First-principles data

formula; symmetry; case; theory; remark; result; expt.
Rh4GaAl3; P4/mmm; Au substituting for Rh, 1 in 16; r2SCAN meta-GGA; -; density of states within about 0.4 eV of the Fermi energy 0.425 states/eV per atom; -
SnTeS4; -; neutral Te-on-S antisite (next to 1 Sn and 2 Te) in a sheet, 36-atom cell; HSE06 hybrid DFT; doubtful; ionization potential 6.35 eV; -
(110) MnFe2PtNi2 surface; P4mm; 5.6 Å film; N12; not the ground state; net spin moment 1.81 μ_B/atom; -
PrBi2O4Br; P4/mmm; -; DFT (PBEsol); -; "lattice constant a 3.936 Å; c-axis length 8.996 Å"; a = 3.938, c = 9.231 Å (diffraction)
CsIn5S8; C2/m; -; r2SCAN meta-GGA; -; "lattice constant a 19.19 Å; unit cell dimension b 3.890 Å; c-axis length 9.391 Å"; -
In2Ga4Te3S3; Cm; -; vdW-DF-cx; -; m_h* (harmonic average over directions) 0.643 m0; -
Mo2VSe5Te; -; Al substituting for Mo (next to 4 Se and 2 Te) in a sheet, 1 in 6; HSEsol; doubtful: the moment doesn't fit the electron count, so bands are partly filled on this k-mesh; "calculated gap between the highest occupied and lowest unoccupied levels 0.000 eV; total spin moment per cell 0.997 μB; maximum spin magnetic moment on a single atom 1.310 μB"; -
Ti5In2Sn; I4/mmm; neutral Sn vacancy, 40-atom cell, from the pure elements; r2SCAN meta-GGA; -; defect formation energy 4.66 eV; -
TaNbSi3C5; P3m1; -; r2SCAN meta-GGA; -; "lattice constant a 3.186 Å; c-axis length 13.57 Å"; -
B5P2As2Sb; Imm2; -; LC-ωPBE; -; "calculated largest spacing between adjacent energy levels near the Fermi level 5.538 eV; calculated gap between the highest occupied and lowest unoccupied levels 5.538 eV"; -
(10-11) AlB2-type scandium diboride surface; -; 8.5 Å film; DFT-LDA; doubtful: it includes the strain energy of another functional's geometry; specific surface energy 2.74 J m-2; -
lithium metasilicate (Li2SiO3); Cmc21; Va_O× center (4-fold site), 36-atom cell, from the pure elements; DFT (PBEsol); -; defect formation energy 5.74 eV; -
Ba4Rh2AuZn; P-6m2; (11-20) surface, 11.3 Å film; DFT (PBEsol); -; WF 2.67 eV; -
Y3Cu4Si2; C2/m; -; r2SCAN+SOC; -; density of states within about 0.2 eV of the Fermi energy 0.382 states/eV per atom; -
TiRh3In2; P4/mmm; Hf_Ti center, 1 in 4; SevenNet-0 (machine-learned potential); -; ΔE_sub -0.23 eV; -
(10-10) Cd3S2Te surface; P63mc; 7.4 Å film; r2SCAN meta-GGA; -; electron affinity (EA) 4.09 eV; -
TlAsF6; R-3; (11-20) surface, 11.3 Å film; mTASK; -; calculated energy gap 7.61 eV; -
(110) Cs3BAs2 surface; C2/c; 13.5 Å film; r2SCAN+SOC; doubtful: it includes the strain energy of another functional's geometry; specific surface energy 0.19 J m-2; -
Rb2PdF5; P4/mmm; -; LAK; -; density of states within about 0.4 eV of the Fermi energy 0.071 states/eV per atom; -
Mn3Pt12Ga; P4/mmm; Ir_Pt center (site 3 of 5), 4.17% Ir; PBEsol+DMFT; -; "highest long-lived on-site d-electron moment in the paramagnetic (PM) phase 3.859 μB; maximum equal-time d-shell moment 3.975 μB"; -
(10-11) Cu3Al2 surface; R-3m; 7.0 Å film; DFT (PBEsol); doubtful; density of states within about 0.2 eV of the Fermi energy 0.356 states/eV per atom; -
NbZrTi2As2; Cmcm; -; PET-MAD-S 1.6 (machine-learned potential); -; bulk elastic modulus 130 GPa; -
Ti5Se4; I4/m; Ta substituting for Ti (12-fold site), 1 in 15; r2SCAN meta-GGA; -; density of states within about 0.4 eV of the Fermi energy 0.684 states/eV per atom; -
SrNbNO2; P4mm; Si_N center, 1 in 8; DFT (PBEsol); doubtful; "total spin moment per cell 0.110 μB; maximum spin magnetic moment on a single atom 0.028 μB"; -